crystal & symmetry & case & method & remark & result & experiment \\
\hline
Sr2LuCr3O8 & P4/mmm & - & r²SCAN & - & magnetization M 0.00 Bohr magnetons per atom & - \\
Sr2HfTiO6 & No. 123 & at 20 gigapascals & PET-OMat-S (machine-learned potential) & - & average volume per atom 12.0 A^3/atom & - \\
CuRhAl & No. 156 & - & MACE-MPA-0 (machine-learned potential) & without LO-TO splitting & highest-frequency Γ mode without LO–TO splitting 318 cm-1 & - \\
Cs2HfS3 & P21/m & -2.25% uniaxial strain along [001] & HSE06@PBE & - & calculated minimum direct band gap 2.538 eV & - \\
ordered HgSe0.8Te0.2 & No. 119 & ε_[100] = +0.5%, uniaxial & Stillinger-Weber (force field) & - & strain energy 0.106 meV atom⁻¹; σ (uniaxial, tension positive) 0.233 GPa & - \\
monoclinic AlNbO4 & C2/m & +4.5% biaxial strain in the (100) plane & LDA & doubtful & harmonic mean of the directional hole effective masses 3.744 m₀ & - \\
ZrVSi2 & No. 31 & - & LDA & - & length of lattice vector a 3.663 angstrom; b 6.410 angstrom; c 5.024 angstrom; crystal density 5.584 g/cm^3; average nearest-neighbor distance 2.476 angstrom; shortest Zr nearest-neighbour distance 2.650 angstrom & - \\
NiAs-type MgTe & P63/mmc & - & LDA & - & average volume per atom 25.6 A^3/atom & MgTe (P63mc): volume 33.00 Å³/atom (diffraction) \\
BaSrTi2O6 & No. 123 & - & GGA-PBE & doubtful & harmonic mean of the directional hole effective masses 1.149 m₀ & - \\
In5Ga3P3Sb5 & No. 6 & +2.4% isotropic strain within the (100) plane & r²SCAN & - & length of lattice vector a 7.412 angstrom; b 4.449 angstrom; c 14.79 angstrom; crystal density 5.153 g/cm^3; average nearest-neighbor distance 2.600 angstrom; shortest In nearest-neighbour distance 2.610 angstrom & - \\
wurtzite GaSb & - & - & r²SCAN & - & lowest optical phonon frequency at Γ (imaginary shown as negative) 42.51 cm-1 & - \\
NbReSSe3 & P3m1 & - & PBE+D3(BJ) & - & length of lattice vector a 3.348 angstrom; c 12.12 angstrom; crystal density 7.734 g/cm^3; average nearest-neighbor distance 2.510 angstrom & - \\
MnFeNi6 & No. 123 & - & GGA-PBEsol & - & electronic DOS in a window of about ±0.2 eV centered on the Fermi energy 0.763 states/eV per atom; spin polarisation in the vicinity of the Fermi level -33.39 %; maximum site-projected spin moment 3.211 μB & - \\
In4Ga2P3As3 & No. 8 & under +3.6% shear between [001] and [010] & r²SCAN & - & calculated minimum direct band gap 0.579 eV & - \\
BaCaTi2O6 & Amm2 & - & revTPSS & - & average volume per atom 12.3 A^3/atom & - \\
SnTi2MoS8 & No. 156 & - & optB88-vdW & - & electronic DOS in a window of about ±0.4 eV centered on the Fermi energy 0.286 states/eV per atom & - \\
ordered CoSn0.5Si0.5 & No. 44 & -1% isotropic strain within the (100) plane & MACE-MPA-0 (machine-learned potential) & - & average volume per atom 14.6 A^3/atom & - \\
InAuNiSn & No. 156 & - & r²SCAN & - & electronic DOS in a window of about ±0.2 eV centered on the Fermi energy 0.483 states/eV per atom; average electron speed at the Fermi level 7.925 10⁵ m/s & - \\
BaSc2ZrS4 & No. 12 & +0.75% isotropic strain within the (001) plane & GGA-PBEsol & - & electronic DOS in a window of about ±0.2 eV centered on the Fermi energy 0.407 states/eV per atom & - \\
FeCo2NiB4 & No. 6 & - & GGA-PBEsol & - & formation energy from the elements -0.45 eV atom⁻¹ & - \\
CuGaO2 & No. 160 & - & r²SCAN & - & electronic DOS in a window of about ±0.2 eV centered on the Fermi energy 0.362 states/eV per atom; average electron speed at the Fermi level 1.705 10⁵ m/s & - \\
Rb2HgF4 & No. 139 & at 1 gigapascals & GGA-PBEsol & - & effective mass of electrons 0.61 m₀ & - \\
ordered MnSe0.5Te0.5 & No. 160 & in the ferromagnetic phase & LDA & - & maximum site-projected spin moment 4.487 μB & - \\
BaMgTe2O7 & No. 40 & +3% [100] uniaxial strain, lateral dimensions fixed & r²SCAN & doubtful & harmonic mean of the directional hole effective masses 2.114 m₀ & - \\